Computed values

PET-OMAD-S (machine-learned potential) predicts that NbTiMo$_{2}$ (space group Imm2, no. 44) has a bulk modulus of 183 GPa.
AM05 gives NiGe (space group P6/mmm, no. 191) a density of states within about 0.2 eV of the Fermi level of 0.642 states/eV per atom.
PET-OMat-S (machine-learned potential) predicts that Cs$_{2}$NaLiTeSe (space group I2$_{1}$2$_{1}$2$_{1}$, no. 24) has a volume of 36 Å³/atom.
BEEF-vdW predicts that KSO$_{4}$ (space group P$\bar{1}$, no. 2) has a volume of 16 Å³/atom. When it is measured, the volume is 14.60 Å³/atom (diffraction).